Calculated properties

Compound; Symmetry; System; experimental value; Method; Remark; Result
GaAlSbBi (112̄0) surface; R3m, #160; 4.5 Å thick layer; -; DFT (PBEsol); doubtful: it includes the strain energy of another functional's geometry; surface energy 0.43 J/m²
CuAlTe2; I-42d; (110) surface, 6.5 Å film; -; PBEsol+D3; -; valence band maximum below the vacuum level 5.13 eV
3R-molybdenum disulfide; R3m, #160; 2D sheet, 1-layer slab; MoS2 (2H monolayer, P63/mmc): ionisation energy = 6.02 eV (monolayer, UPS); PBE+D3(BJ); -; valence band maximum below the vacuum level 5.92 eV
Au₅Sb; R32, #155; germanium at the antimony position, site fraction 1/4; -; PET-MAD-S 1.6 (machine-learned potential); -; ΔE_sub 0.05 eV
ZrTiGe2Si2; F222; (110) surface, 4.4 Å film; -; rev-vdW-DF2; -; workfunction 4.46 eV
TiPtSe₂Te₂; P3m1, #156; 2D sheet, layer count 2; -; PBE+D3(BJ); -; "average nearest-neighbor distance 2.612 Å; thickness d from the bottommost to the topmost atom 19.79 Å; mean layer spacing 11.17 Å"
PbGeSi₆C₆Sn₂; Pm, #6; -; -; DFT (r2SCAN); doubtful: the cell and its end members may not have kept one structure; excess enthalpy over a mechanical mixture of Pm GeSi₃C₃Sn and Pm PbSi₃C₃Sn 11.04 meV/atom
wurtzite GaN; P63mc; Si substituting for Ga, 5.56% Si; -; DFT (PBEsol); -; "unit-cell parameter a 3.180 Å; length of lattice vector c 5.194 Å; mean dopant–neighbour distance over the 4 closest atoms 1.787 Å; change in average atomic volume -0.023 %"
SrCaTi₂O₆ (1 0 0) surface; I4̄2m, #121; 8.2 Å thick layer; -; DFT (PBEsol); -; electron affinity 3.50 eV
D022 tantalum trialuminide (1 0 0) surface; I4/mmm, #139; 3.9 Å thick layer; TaAl3 (phase not stated): work function = 3 eV (1500 K, approximate); DFT (PBE); -; workfunction 4.27 eV
2H-tungsten disulfide; -; 2D sheet, layer count 2; WS2 (R3m): electron affinity = 3.62 eV (film, 1 layer, inverse photoemission with UPS); PW91; -; electron affinity 3.97 eV
magnesium silicon nitride (MgSiN₂); R3m, #160; (112̄0) surface plane, 6.2 Å thick layer; -; HSE06@PBE; -; valence band maximum below the vacuum level 5.89 eV
Si₃C₂Ge; P2₁, #4; -; -; DFT (r2SCAN); -; formation enthalpy 0.12 eV atom⁻¹
BC8 silicon (1 1 0) surface; -; H-passivated thin film, t = 11.8 Å; -; DFT (PBE); -; valence band maximum below the vacuum level 4.37 eV
MnCoAl₂; -; (110) slab, ~8 Å thick, outermost Al replaced by Ga; -; DFT (r2SCAN); -; "mean density of states in a window of roughly ±0.2 eV centred on EF 0.457 states/eV per atom; spin polarisation near the Fermi level -43.90 %; largest atomic spin magnetic moment 3.509 μB"
AuBe5-type LuCu₅; -; neutral vacancy on the lutetium sublattice, supercell of 24 atoms, under copper-rich conditions; -; DFT (r2SCAN); -; E_f 2.40 eV